Simulation summary

When TiWSe2Te2 (P-6m2) is calculated with vdW-DF-C09, the average volume per atom is 23 A^3/atom.
When Ga3P2As (P3m1) (on the lattice of In3P2As) is calculated with GFN1-xTB (tight binding), the C44 is 24.64 GPa, the polycrystalline Poisson's ratio ν (Hill average) is 0.144, the longitudinal wave velocity of the polycrystalline aggregate is 4.211 km s⁻¹, the polycrystalline shear wave velocity is 2.716 km s⁻¹ and the Debye temperature from elastic constants is 295.7 K.
When Al6AgAuHf4 (C2/m) (+2% biaxial strain in the (001) plane, other dimensions held) is calculated with GGA-PBEsol, the average nearest-neighbour interatomic distance is 2.788 angstrom, the shortest bond length from Ag to its first coordination sphere is 2.620 angstrom and the longest Ag bond length in the first coordination shell is 2.660 angstrom.
We ran DFT-LDA on RuCaO2Se (P4/mmm) (at 10 GPa) and found that its average volume per atom is 14 A^3/atom.
When ZnCd3Se4 (P3m1) (-0.75% biaxial strain in the (0001) plane) is calculated with GGA-PBEsol, the average volume per atom is 27 A^3/atom.
When FeGeSiO6 (P2) is calculated with GGA-PBEsol, the maximum local spin moment is 3.010 μB.
When LaScFe4 (F-43m) (+1% uniaxial strain along [001]) is calculated with GGA-PBEsol, the net magnetic moment μ is 1.1 μ_B/atom.
When Sn2Ru3Mn3 (P4mm) is calculated with GGA-PBE, the calculated Eg is 0.0 eV.
When ZnHg2STe2 (P3m1) is calculated with Stillinger-Weber (force field), the C44 is 17.55 GPa, the polycrystalline Poisson's ratio ν (Hill average) is 0.346, the longitudinal wave velocity of the polycrystalline aggregate is 3.214 km s⁻¹, the polycrystalline shear wave velocity is 1.558 km s⁻¹ and the Debye temperature from elastic constants is 170.2 K.
When ScTaO4 (P-4m2) (at 10 GPa) is calculated with GGA-PBE, the calculated minimum direct band gap is 3.059 eV.
When Al11Ni2TaTi2 (P4mm) is calculated with PET-OMat-S (machine-learned potential) (remark: without LO-TO splitting), the highest phonon wavenumber at q = 0 (without LO–TO splitting) is 363 cm⁻¹.
When Zn2SSe (R3m) is calculated with GGA-PBEsol (remark: without LO-TO splitting), the highest phonon wavenumber at q = 0 (without LO–TO splitting) is 301 cm⁻¹.
We ran r2SCAN+rVV10 on ScAsSe2Te (R3m) and found that its calculated minimum direct band gap is 0.454 eV.
When ScYSi2O7 (C2) is calculated with MACE-MPA-0 (machine-learned potential), the formation energy per atom is -3.4 eV per atom.
We ran PET-OMat-S (machine-learned potential) on SnPbTe2 (Pmma) (-1% biaxial strain in the (001) plane) and found that its ΔE vs. the undeformed cell is 1.137 meV per atom and its average in-plane stress (tensile positive) is -0.519 GPa.
When CaSrO2 (R-3m) (at 4 GPa) is calculated with rigid-ion Morse (force field), the modulus of rigidity (Hill average) is 56.30 GPa, the polycrystalline Young's modulus (Hill) is 145.3 GPa, the C11 is 185.4 GPa, the C12 is 67.88 GPa, the C13 is 92.22 GPa and the C33 is 166.8 GPa.
When Sc2BiTiO6 (R32) is calculated with GGA-PBE, the net magnetic moment μ is 0.1 μ_B/atom.
We ran HSE on Ga2LaBO6 (R32) and found that its calculated Eg is 2.8 eV.
We ran MACE-MPA-0 (machine-learned potential) on GeTiO4 (P321) and found that its average volume per atom is 20 A^3/atom.
We ran MACE-MPA-0 (machine-learned potential) on Sn2CuAu (P-6m2) (+0.8% biaxial strain in the (0001) plane) and found that its average volume per atom is 22 A^3/atom.
When CoTiBi2O6 (Fm-3m) is calculated with GGA-PBEsol, the density of electronic states g(E) within roughly 0.2 eV on either side of the Fermi level is 0.349 states/eV per atom, the spin polarization near EF is 45.13 % and the maximum local spin moment is 0.436 μB.
We ran GGA-PBEsol on Hf2BiKO6 (Amm2) and found that its formation energy per atom is -2.7 eV per atom.
When Zn6S3Te2Se (P31m) is calculated with GGA-PBE, the Debye temperature from elastic constants is 272.2 K.
When Pt6FeMn (P4/mmm) (+1.6% biaxial strain in the (100) plane) is calculated with GGA-PBEsol, the cell length c is 7.859 angstrom, the D_calc is 18.18 g/cm3, the average nearest-neighbour interatomic distance is 2.718 angstrom, the shortest bond length from Pt to its first coordination sphere is 2.711 angstrom, the longest Pt bond length in the first coordination shell is 2.797 angstrom and the lattice strain perpendicular to the (100) planes is -1.844 %.
We ran GGA-PBE on NaGaZr2O6 (P4/mmm) (remark: doubtful: it includes the strain energy of another functional's geometry) and found that its formation energy per atom is -2.2 eV per atom.
We ran DFT-LDA on ZnCdMg2O4 (P3m1) (at 1.5 GPa) (remark: without LO-TO splitting) and found that its highest phonon wavenumber at q = 0 (without LO–TO splitting) is 652 cm⁻¹.
We ran PBE+D3(BJ) on Mo3NbS8 (Imm2) (-0.8% uniaxial strain along [100]) and found that its ΔE vs. the undeformed cell is 0.833 meV per atom and its uniaxial tensile stress (negative in compression) is -1.691 GPa.
When gamma-brass Zn11Co2 is calculated with SevenNet-l3i5 (machine-learned potential), the average volume per atom is 14 A^3/atom. In experiments on it, the volume is 13.86 Å³/atom (296 K, diffraction).
When TaInK4Cl12 (R-3m) (-3% biaxial strain in the (0001) plane) is calculated with GGA-PBEsol, the lattice strain perpendicular to the (0001) planes is 2.081 %.
When GaB3N3P (Pmm2) (at 8 GPa) is calculated with GFN1-xTB (tight binding), the electron effective mass m* is 0.56 m₀.
When Mo2Se3Te (P3m1) (-2% biaxial strain in the (0001) plane) is calculated with GW (G0W0@PBE) (remark: doubtful), the calculated Eg is 0.9 eV. Experiment gives Mo2Se3Te (alloy, P63/mmc) an optical gap of 1.42 eV (1 layer, photoluminescence peak).
When SnTiSi2O8 (P3) (at 3 GPa) is calculated with HSEsol, the calculated minimum direct band gap is 5.460 eV.